| Compound | Symmetry | System | experiment | Theory | Remark | Total magnetic moment per atom [μB per atom] |
|---|---|---|---|---|---|---|
| PtNi₃ | I4/mmm | - | Ni0.75Pt0.25 (alloy): saturation moment per atom 0.44 μB | DFT (LDA) | - | 0.57 |
| BaIrSiO6 | P312 | on the lattice of BaIrGeO6 | - | optB88-vdW | - | 0.12 |
| Nd₂Co₂Al | Immm | at 20 GPa | - | DFT (PBEsol) | - | 1.11 |
| FeCoMnNi | P2/m | - | FeCoMnNi (fcc, Fm-3m): saturation moment per atom 0.19 μB (as-cast, not at 0 K) | DFT (LDA) | not the ground state | 0.88 |
| RbFeO₆I | P312 | at 10 GPa | - | PBEsol+U+SOC | - | 0.22 |
| TaFe₃ | Fm3̄m | - | - | DFT (PBEsol) | - | 1.25 |
| BaCrMoO₆ | Cm | - | - | hybrid DFT (HSE06) | - | 0.22 |
| AgHoO2 | R-3m | on the lattice of NaHoO2 | - | hybrid DFT (HSE06) | - | 1.00 |
| hexagonal tricobalt nitride | - | -0.8% biaxial strain in the (10-10) plane | - | DFT (r2SCAN) | - | 0.92 |
| TiFeRhGe | F4̄3m | on the lattice of MnFeRhGe | - | WC | - | 0.25 |
| MnFe3 | P4/mmm | - | - | DFT (r2SCAN) | - | 1.89 |
| HfFe4Zr | F-43m | +2% uniaxial strain along [001] | - | DFT (PBEsol) | - | 0.98 |
| L10 NiPt | P4/mmm | +2.4% biaxial strain in the (100) plane | unstrained Ni0.5Pt0.5 (alloy, Fm-3m): saturation moment per atom 0.22 μB (average moment per atom) | WC | - | 0.48 |
| C₄H₁₆Cl₄FeN₂ | P2₁/c | - | - | HISS | - | 0.15 |
| MnSn | C2/m | - | - | hybrid DFT (HSE06) | - | 2.08 |
| Fe₃C₂ | Cmcm | - | - | rev-vdW-DF2 | - | 0.75 |
| BaPdMnGa | R3m | - | - | r2SCAN+SOC | - | 1.00 |
| MnS₂ (manganese disulfide) | P3̄m1 | +3.6% biaxial strain in the (0001) plane | - | DFT (LDA) | - | 0.86 |
| Fe₃CoPtNi₇ | Pmmm | -0.5% biaxial strain in the (001) plane | - | DFT (PBEsol) | - | 1.26 |
| LuV₂O₆ | C2/m | - | - | DFT (PBEsol) | - | 0.11 |
| CuMn₂Al₃ | P4/mmm | - | - | PBEsol+SOC | - | 0.70 |
| SrV₃O₈ | P2₁/m | - | - | hybrid DFT (HSE06) | - | 0.08 |
| LiCrO₂ (lithium chromium oxide) | C2/m | - | - | LDA+U | - | 0.00 |
| Cr₂OSBr₂ | Pmmn | at 1 GPa | - | hybrid DFT (HSE06) | - | 1.00 |